Computed values

| crystal | symmetry | system | measured | method | remark | result |
|---|---|---|---|---|---|---|
| Cs2Sn2IBr4Cl | P4/mmm | 1 + 1 superlattice | - | MS2 | doubtful: it includes the strain energy of another functional's geometry | formation energy -1.3 eV atom⁻¹ |
| TiZrSrBaO6 | Pm | superlattice, 1/1 stacking | - | DFT-PBEsol | doubtful | hole conductivity effective mass (directional harmonic mean) 1.343 m₀ |
| cubic perovskite TiSrO3 | - | - | volume 11.85 Å³/atom (diffraction) | PET-OMAD-S (machine-learned potential) | - | mean atomic volume 12 Å3/atom |
| NiMnY2O6 | P-3m1 | superlattice, 2/2 stacking | - | PET-OMat-S (machine-learned potential) | - | bulk modulus K 145 GPa |
| GaSbSe3 | Cc | - | - | DFT-PBE | - | formation energy -0.4 eV atom⁻¹ |
| PtO2 | - | sheet | - | HSE06@PBE | - | calculated band gap 3.2 eV |
| MgZnCd2O4 | P-4m2 | 1 + 1 superlattice | - | DFT-PBE | - | hole conductivity effective mass (directional harmonic mean) 0.353 m₀ |
| RhLaAs | I41md | - | volume 21.84 Å³/atom (diffraction) | vdW-DF2 | - | mean atomic volume 24 Å3/atom |